Compound & Symmetry & Case & Functional & Result & observed \\
\hline
hcp Pb & P63/mmc & (0001) surface, 8.7 Å film & PBE & E$_{surf}$ 0.34 J m-2 & Pb (Fm-3m): mean surface energy 0.62 J/m² (high temperature, printed temperature unit doubtful) \\
FePdNi & Imm2 & - & LDA & mean atomic volume 11.9 Å3/atom & - \\
yttrium tantalate & I$\bar{4}$m2, no. 119 & - & PBE & formation energy from the elements -3.23 eV atom⁻¹ & YTaO4 (M' monoclinic, P2/c): formation enthalpy -2067 kJ/mol, or -3.571 eV/atom (powder, 298 K, oxide melt solution calorimetry with literature oxide enthalpies) \\
CaCdF4 & R-3m & (11-20) surface, 3.8 Å film & HSE06@PBE & ionization energy 9.15 eV & - \\
Sc$_2$InGaN$_4$ & Cmmm, no. 65 & neutral N vacancy (next to 1 Ga, 1 In and 4 Sc), 32-site supercell, all Δμ = 0 relative to the elemental phases & PBE & ΔE$_f$ 2.16 eV & - \\
MnZrO$_3$ & R$\bar{3}$, no. 148 & neutral interstitial Mn, 40 atoms per supercell & PBEsol & displacement d$_{max}$ of the most displaced host atom 0.508 Å & - \\
wurtzite cadmium telluride & - & neutral interstitial O, 36 atoms per supercell & HSE03 & computed maximum bandgap in the neighbourhood of the Fermi energy 1.369 eV; computed energy gap between occupied and unoccupied states 1.369 eV & CdTe (P63mc): band gap 1.47 eV (film, UV-Vis absorption) \\
MgSn$_5$O$_6$ & Pmm2, no. 25 & - & rVV10 & bulk modulus B$_0$ 34 GPa & - \\